First-principles data

Crystal & Space group & System & Method & Remark & Result & observed \\
\hline
orthorhombic In3As2Sb (110) & Cmc2_1, No. 36 & t_film = 4.3 Å & HISS & - & calculated lowest direct band-gap energy E_dir 2.671 eV & - \\
tetragonal Ag2InGaTe4 (100) & I-42m, No. 121 & t_film = 6.3 Å & HISS & - & calculated lowest direct band-gap energy E_dir 1.896 eV & AgGa0.5In0.5Te2 (alloy, I-42d): band gap 1.14 eV (film, optical absorption) \\
orthorhombic YAgSe2 (001) & P2_12_12_1, No. 19 & t_film = 13.6 Å & optB88-vdW & - & calculated lowest direct band-gap energy E_dir 1.456 eV & - \\
CaWO4 & I41/a & (101) surface, 9.5 Å film & vdW-DF-C09 & - & calculated lowest direct band-gap energy E_dir 4.423 eV & - \\
monoclinic ZrTi2Sn2S10 & C2/m, No. 12 & freestanding sheet, 1 ML & r2SCAN+D3(BJ) & - & calculated lowest direct band-gap energy E_dir 1.179 eV & - \\
tetragonal Pb5Se2Te3 & I4/mmm, No. 139 & - & HSE12 & - & calculated lowest direct band-gap energy E_dir 1.020 eV & - \\
Mg2NF & I41/amd & - & HSEsol & - & calculated lowest direct band-gap energy E_dir 3.603 eV & - \\
orthorhombic Al2BAs3 (010) & Imm2, No. 44 & t_film = 17.1 Å & HSE12 & - & calculated lowest direct band-gap energy E_dir 1.748 eV & - \\
trigonal La2Ag2SiSn (11-20) & P3m1, No. 156 & t_film = 4.6 Å & DFT-r2SCAN & doubtful: the gap is so narrow that the bands may be crossed or inverted & calculated lowest direct band-gap energy E_dir 0.164 eV & - \\
tetragonal Cu2CrS4 & P-42m, No. 111 & freestanding sheet, 3-layer & rVV10 & - & calculated lowest direct band-gap energy E_dir 0.481 eV & - \\
orthorhombic CdZn2Te3 & Imm2, No. 44 & - & HISS & - & calculated lowest direct band-gap energy E_dir 2.212 eV; orientationally averaged effective hole mass (harmonic average) 0.242 mₑ & - \\
trigonal CsSrBiBr6 (11-20) & P312, No. 149 & t_film = 11.5 Å & HISS & - & calculated lowest direct band-gap energy E_dir 4.082 eV & - \\
GaAlAsSb & Pmc21 & (010) surface, 7.2 Å film & TASK & - & calculated lowest direct band-gap energy E_dir 1.121 eV & - \\
orthorhombic CsClF2 (010) & Pnnm, No. 58 & t_film = 7.6 Å & DFT-r2SCAN & - & calculated lowest direct band-gap energy E_dir 4.477 eV & - \\
monoclinic YSbS3 (010) & P2_1/m, No. 11 & t_film = 6.1 Å & HISS & - & calculated lowest direct band-gap energy E_dir 2.144 eV & - \\
triclinic NaSO4 & P-1, No. 2 & - & DFT-HSE06 & - & calculated lowest direct band-gap energy E_dir 6.815 eV & - \\
orthorhombic Ta3O7F (010) & Cmmm, No. 65 & t_film = 10.7 Å & DFT-r2SCAN & - & calculated lowest direct band-gap energy E_dir 3.050 eV & - \\
rhombohedral NaLaSe2 (10-10) & R-3m, No. 166 & t_film = 12.5 Å & sX-LDA & - & calculated lowest direct band-gap energy E_dir 2.194 eV & - \\
orthorhombic MgPb2SSe2 (010) & Imm2, No. 44 & t_film = 5.9 Å & DFT-HSE06 & - & calculated lowest direct band-gap energy E_dir 2.198 eV & - \\
monoclinic BaZnP (010) & C2/m, No. 12 & t_film = 12.5 Å & DFT-HSE06 & - & calculated lowest direct band-gap energy E_dir 0.485 eV & - \\
orthorhombic InGaSSe (110) & Pmn2_1, No. 31 & t_film = 11.8 Å & HSEsol & doubtful: the cells may differ in a second way, such as a distortion that only some of them made, so their differences needn't come from the stated change & calculated lowest direct band-gap energy E_dir 2.440 eV & - \\
NaSbS2 & - & (001)-oriented film, thickness of about 11 Å, with substitution of the outermost Na by Tl & GW (G₀W₀@r2SCAN) & - & calculated lowest direct band-gap energy E_dir 1.180 eV & - \\
triclinic W2RuSe4 (010) & P-1, No. 2 & t_film = 13.2 Å & DFT-HSE06 & - & calculated lowest direct band-gap energy E_dir 1.234 eV & - \\
monoclinic AgPbAsS3 (001) & P2_1/c, No. 14 & t_film = 7.3 Å & DFT-r2SCAN & - & calculated lowest direct band-gap energy E_dir 1.667 eV & - \\